Computed values

Q: What does DFT-PBEsol give for GaAl3N4 (P-43m) (-1.6% biaxial strain in the (001) plane)?
A: The lowest zone-center optical phonon frequency (negative if imaginary) is 242.8 cm-1, the mean electronic dielectric constant ε∞ is 4.873, the static refractive index n(0) averaged over directions is 2.208 and the ne − no is 0.002.

Task: estimate the MS2 result for CaGa2 (P6/mmm).
Answer: mean atomic volume 22.0 Å3/atom

Task: estimate the DFT-PBE result for cubic KNbO₃ (+0.75% biaxial strain in the (001) plane).
Answer: mean atomic volume 13.3 Å3/atom
Measurements on unstrained KNbO3 (P4mm) find a volume of 12.98 Å³/atom (diffraction).

Task: estimate the DFT (LDA) result for InNbS₄ (R3̄m).
Answer: enthalpy of formation -0.85 eV per atom

Q: What does DFT-PBEsol give for a two-dimensional structure of HfNbS₄ (-1% biaxial strain in its plane)?
A: The density of states within about 0.2 eV of the Fermi energy is 0.350 states/eV per atom, the strain energy is 2.608 meV per atom and the average in-plane stress σ2D (+ tensile, − compressive) is -1.136 N/m.

Q: What does DFT-PBEsol give for SnSi5Ge6 (Cm) (-0.5% uniaxial strain along [010])?
A: The longest Si–X distance (X = first-shell neighbor) is 2.441 Å and the mean transverse normal strain is 0.105 %.

Q: What does SevenNet-0 (machine-learned potential) give for EuZnAlP2 (P21/m) (+2.25% uniaxial strain along [010], other dimensions held)?
A: The strain energy is 3.426 meV per atom and the uniaxial stress (+ tensile, − compressive) is 2.372 GPa.

Q: What does HSE06@PBE give for ZnCdSn₂O₆ (R3) (+2.4% uniaxial strain along [0001])?
A: The calculated minimum vertical band gap is 2.686 eV.

Q: What does DFT-PBE give for PrMn₄In₈ (I4/mmm)?
A: The cell parameter a is 9.792 Å and the unit cell dimension c is 5.737 Å.

Task: estimate the DFT-PBEsol result for BiIn₃O₆ (R3).
Answer: K0 146 GPa

Task: estimate the AM05 result for YAlO₃ (R32).
Answer: calculated band gap 4.45 eV

Task: estimate the AM05 result for wurtzite BeTe (remark: without LO-TO splitting).
Answer: highest optical phonon frequency at Γ 528 cm-1
Experimentally, BeTe (F-43m) has a highest zone-centre phonon of 461 cm⁻¹ (film, Raman scattering).

Q: What does DFT-PBE give for LaAu₃InAl (P2/m)?
A: The mean atomic volume is 21.6 Å3/atom.

Task: estimate the PBE+U result for Rb₂Mn₆O₇ (P4₂/mnm).
Answer: highest spin magnetic moment among all atomic sites 4.570 μ_B

Q: What does rev-vdW-DF2 give for Ge2SSe (P21/m) (+2.4% biaxial strain in the (001) plane)?
A: The longest Ge–X distance (X = first-shell neighbor) is 2.608 Å and the lattice strain perpendicular to the (001) planes is -1.108 %.

Q: What does rSCAN give for ordered Cd₀.₅Mg₀.₅S (P3m1)?
A: The calculated band gap is 2.36 eV.

Q: What does DFT-r2SCAN give for BeSnCTe (I2₁2₁2₁)?
A: The enthalpy of formation is 0.43 eV per atom.

Task: estimate the PBEsol0 result for Pb₃HfTi₂O₉ (P4/mmm).
Answer: calculated band gap 3.53 eV

Task: estimate the PBE0 result for 3R-MoSSe (R3m).
Answer: calculated band gap 1.85 eV
Experimentally, MoSSe (Janus 1H monolayer, P3m1) has an optical gap of 1.75 eV (monolayer, 77 K, photoluminescence).

Task: estimate the DFT-PBEsol result for PdNi₃Si₄ (Pm) (+2% uniaxial strain along [001], other dimensions held).
Answer: average nearest-neighbor distance 2.311 Å, shortest Si–X distance (X in the first shell) 2.246 Å and longest Si–X distance (X = first-shell neighbor) 2.761 Å

Task: estimate the DFT-PBE result for FeIrP (Amm2).
Answer: density ρ 12.04 g/cm3, average nearest-neighbor distance 2.258 Å, cell parameter a 3.667 Å, unit cell dimension b 10.52 Å, unit cell dimension c 5.984 Å and average distance from the Ir site to its first coordination shell 2.675 Å

Q: What does MACE-MPA-0 (machine-learned potential) give for NaCl-type CuCl?
A: The mean atomic volume is 17.0 Å3/atom.
When CuCl (P63mc) is measured, the volume is 21.25 Å³/atom (diffraction).

Q: What does MACE-MPA-0 (machine-learned potential) give for HfSiZr₂O₈ (I4̄2m)?
A: The elastic modulus C44 is 3.66 GPa.

Q: What does MACE-MPA-0 (machine-learned potential) give for MgAl₂TiO₆ (P4/mmm)?
A: The enthalpy of formation is -2.48 eV per atom.

Q: What does PBE+D3(BJ) give for HfTe2 (P-3m1)?
A: The density ρ is 8.374 g/cm3, the average nearest-neighbor distance is 2.872 Å, the cell parameter a is 3.889 Å, the unit cell dimension c is 6.567 Å and the mean distance between the tellurium site and the 3 closest atoms is 2.872 Å.
Experimentally, it has a = 3.951, c = 6.659 Å (CdI2 type).

Q: What does DFT-PBEsol give for CsW3O9 (P6/mmm) (+0.5% uniaxial strain along [0001])?
A: The cell parameter a is 7.421 Å, the unit cell dimension c is 3.846 Å, the density ρ is 7.501 g/cm3, the average nearest-neighbor distance is 2.028 Å, the shortest Cs–X distance (X in the first shell) is 3.334 Å and the longest Cs–X distance (X = first-shell neighbor) is 4.179 Å.

Task: estimate the DFT-PBEsol result for L12 MnNi₃.
Answer: elastic modulus C12 158.8 GPa, elastic modulus C44 146.2 GPa, highest spin magnetic moment among all atomic sites 3.063 μ_B, isotropic Poisson ratio (VRH) 0.278, longitudinal sound speed in the polycrystalline material 6.197 km s⁻¹ and polycrystalline transverse sound velocity 3.437 km s⁻¹
Experiment gives it an ordered moment of 3.2 μB (for Mn, ordered alloy).

Q: What does vdW-DF-cx give for Co₃NiGe₂ (Pm) (+3% shear strain between [100] and [010])?
A: The density of states within about 0.4 eV of the Fermi energy is 1.000 states/eV per atom, the spin polarisation in the vicinity of the Fermi level is -16.73 % and the highest spin magnetic moment among all atomic sites is 0.498 μ_B.

Task: estimate the DFT-PBEsol result for Ge₅Si (P3m1) (+1% biaxial strain in the (0001) plane) (remark: without LO-TO splitting).
Answer: highest optical phonon frequency at Γ 386 cm-1

Task: estimate the GW (G0W0 from PBEsol) result for wurtzite GaN (P6₃mc) (+2.4% uniaxial strain along [1-100]).
Answer: calculated band gap 2.92 eV
Experiment gives unstrained GaN (P63mc) a band gap of 3.39 eV (300 K).

Q: What does DFT-PBEsol give for zinc-blende GeC (F-43m) (+1% biaxial strain in the (001) plane)?
A: The mean electronic dielectric constant ε∞ is 8.052, the static refractive index n(0) averaged over directions is 2.838 and the ne − no is -0.026.

Task: estimate the vdW-DF result for CdNiTe₂ (R3̄m).
Answer: density of states within about 0.2 eV of the Fermi energy 0.644 states/eV per atom and mean Fermi speed 4.976 10⁵ m/s